DFT results

Formula  Symmetry  Case  Functional  Result  measured
CdZnS2  R3m  -  PBEsol  lattice constant a 3.939 Å; lattice constant c 19.55 Å; density 4.589 g/cm³; mean distance to the nearest neighbour 2.370 Å  -
zinc-blende CdS  F-43m  -  PBEsol  lattice constant a 5.833 Å; density 4.836 g/cm³; mean distance to the nearest neighbour 2.526 Å; shortest distance from S to its first shell of neighbours 2.526 Å; longest distance from S to its first shell of neighbours 2.526 Å  a = 5.83 Å (cF8), density = 4.82 g/cm³ (cubic)
1T-SnS₂  -  +0.5% biaxial strain in the (0001) plane  PBE+D3(BJ)  lattice constant a 3.686 Å; lattice constant c 5.758 Å; density 4.481 g/cm³; mean distance to the nearest neighbour 2.588 Å; shortest distance from S to its first shell of neighbours 2.588 Å; longest distance from S to its first shell of neighbours 2.588 Å  unstrained SnS2 (P-3m1): density = 4.5 g/cm³ (288 to 298 K); unstrained SnS2 (hexagonal, P-3m1): a = 3.651, c = 5.904 Å (single crystal, halogen-free vapor transport, slightly sulfur deficient, X-ray diffraction)
PdCd  P4/mmm  -  PBEsol  lattice constant a 3.003 Å; lattice constant c 3.673 Å; density 10.97 g/cm³; mean distance to the nearest neighbour 2.807 Å  a = 3.028, c = 3.631 Å (diffraction)
Li2ZrN2  P-3m1  -0.8% biaxial strain in the (0001) plane  PBEsol  lattice constant a 3.233 Å; lattice constant c 5.444 Å; density 4.486 g/cm³; mean distance to the nearest neighbour 2.091 Å; shortest distance from N to its first shell of neighbours 2.058 Å; longest distance from N to its first shell of neighbours 2.227 Å  unstrained Li2ZrN2 (P-3m1): a = 3.285, c = 5.461 Å (powder diffraction)
KLiTe  P4/nmm  at 4 GPa  PBEsol  lattice constant a 4.567 Å; lattice constant c 7.251 Å; density 3.813 g/cm³; mean distance to the nearest neighbour 2.923 Å; shortest distance from K to its first shell of neighbours 3.334 Å; longest distance from K to its first shell of neighbours 3.371 Å  KLiTe (P4/nmm) at ambient pressure: a = 4.839, c = 7.717 Å (diffraction)
CaF2  Fm-3m  -1% biaxial strain in the (111) plane  PBEsol  lattice constant a 5.409 Å; density 3.278 g/cm³; mean distance to the nearest neighbour 2.335 Å; shortest distance from Ca to its first shell of neighbours 2.335 Å; longest distance from Ca to its first shell of neighbours 2.365 Å; strain normal to the (111) plane 1.004 %  unstrained CaF2 (cubic, Fm-3m): density = 3.18 g/cm³ (293 K); unstrained CaF2 (fluorite type, Fm-3m): a = 5.463 Å
CsCl-type CsBr  -  -  PBEsol  lattice constant a 4.247 Å; density 4.614 g/cm³; mean distance to the nearest neighbour 3.678 Å  a = 4.29 Å (cubic CsCl type, quoted experimental value), density = 4.4322 g/cm³ (300 K)
spinel Mg₂SiO₄  -  at 7.5 GPa  PBEsol  lattice constant a 7.977 Å; density 3.682 g/cm³; mean distance to the nearest neighbour 1.767 Å; shortest distance from O to its first shell of neighbours 1.660 Å; longest distance from O to its first shell of neighbours 1.660 Å; change in volume -3.678 %  Mg2SiO4 (ringwoodite, Fd-3m) at ambient pressure: density = 3.563 g/cm³; Mg2SiO4 (γ (spinel), Fd-3m) at ambient pressure: a = 8.076 Å (300 K, X-ray diffraction)
tetragonal PbTiO₃  -  -0.8% biaxial strain in the (001) plane  PBEsol  lattice constant a 3.830 Å; lattice constant c 4.383 Å; density 7.827 g/cm³; mean distance to the nearest neighbour 1.983 Å; shortest distance from Ti to its first shell of neighbours 1.755 Å; longest distance from Ti to its first shell of neighbours 1.962 Å  unstrained PbTiO3 (macedonite, tetragonal, P4mm): density = 7.82 g/cm³ (natural mineral); unstrained PbTiO3 (P4mm): a = 3.9, c = 4.151 Å (diffraction)
B1 CdO  -  -  PBEsol  lattice constant a 4.707 Å; density 8.179 g/cm³; mean distance to the nearest neighbour 2.353 Å; mean distance from Cd to its 6 nearest neighbours 2.353 Å  a = 4.695 Å (298 K), density = 8.15 g/cm³ (rock-salt)
AlCu  R3̄m  -  PBEsol  lattice constant a 2.748 Å; lattice constant c 12.20 Å; density 5.654 g/cm³; mean distance to the nearest neighbour 2.579 Å  AlCu (η, C2/m): density = 5.31 g/cm³